Simulation summary

CoAuS2 [P6_3/mmc, no. 194] by r2SCAN => energy above hull 0.0 meV/atom, cohesive energy 3.95 eV/atom, density 7.89 g/cm³, formation energy with spin-orbit coupling -0.433 eV/atom
VNi2Ir [I-4m2, no. 119] by r2SCAN => mean interband ε2 from 800 to 2500 nm 45
C12H14N2O [P-1, no. 2] by HSE06 => calculated band gap 2.20 eV
LaYCu2O2S2 [P4mm, no. 99] by r2SCAN => mean electron effective mass 0.44 m_e
TiNb3O6 [R-3, no. 148] by r2SCAN+U => elastic constant (C11) 263 GPa, elastic constant (C12) 110 GPa, elastic constant (C13) 116 GPa, elastic constant (C33) 264 GPa, elastic constant (C44) 97.8 GPa, elastic constant (C14) 25.9 GPa
Pr2Ni2Cd [P4/mbm] by r2SCAN => permittivity at 633 nm (ε1) -4.7, permittivity at 633 nm (ε2) 23
HfCoRu2B [P4/mmm, no. 123] by r2SCAN => volume 13.0 Å³/atom
Li7B18Cl [Amm2] by r2SCAN => distance to the next valence band 0.00 eV
CuMg30NiO32 [P4/mmm, no. 123] by r2SCAN+U => calculated band gap 1.70 eV
C20H14I2N4O2 [P-1, no. 2] by HSE06 => calculated least direct gap 3.29 eV, calculated band gap with spin-orbit coupling 3.03 eV, calculated least direct gap with spin-orbit coupling 3.24 eV
Sr2Sb2O2Se3 [C2/m, no. 12] by HSE06 => calculated band gap 1.16 eV; vs experimental value: Sr2Sb2O2Se3 (P21/c): band gap 1.72 eV (powder, diffuse reflectance)
Pb2CdTeO6 [C2/c] by r2SCAN => hole mass (along b) 1.6 m_e, hole mass (at 5° from a) 2.8 m_e, hole mass (at 5° from the normal to the ab plane) 5.9 m_e